First-principles data

Cl2 Zn1 [Pna2_1] | DFT-PBEsol | volume 25.4 A^3/atom [measured: Cl2 Zn1 (P21/c): volume = 25.10 Å³/atom (diffraction)]
Ga2 Mn3 N2 V3 [P-4m2], -0.5% equibiaxial strain in (110) | MACE-MPA-0 (machine-learned potential) | volume 11.9 A^3/atom
Al1 Ni12 Pt3 [P4/mmm] | DFT-PBE | volume 11.9 A^3/atom
Hf3Si3N8 [P31c] | PET-OMAD-S (machine-learned potential) | volume 13.3 A^3/atom
InGaPSb [P3m1] | PET-MAD-S 1.6 (machine-learned potential) | volume 27.2 A^3/atom
As1 O6 Pb1 Sb1 [P-31c], +1.2% equibiaxial strain in (0001) | MACE-MPA-0 (machine-learned potential) | volume 14.5 A^3/atom
zinc-blende CdTe [F-43m], -2.4% biaxial strain in the (001) plane | bond-order (force field) | volume 33.4 A^3/atom [measured: unstrained CdTe (F-43m): volume = 34.01 Å³/atom (diffraction)]
ordered W0.5Mo0.5S2 [P-6m2], under an applied pressure of 6 GPa | GFN1-xTB (tight binding) | volume 16.0 A^3/atom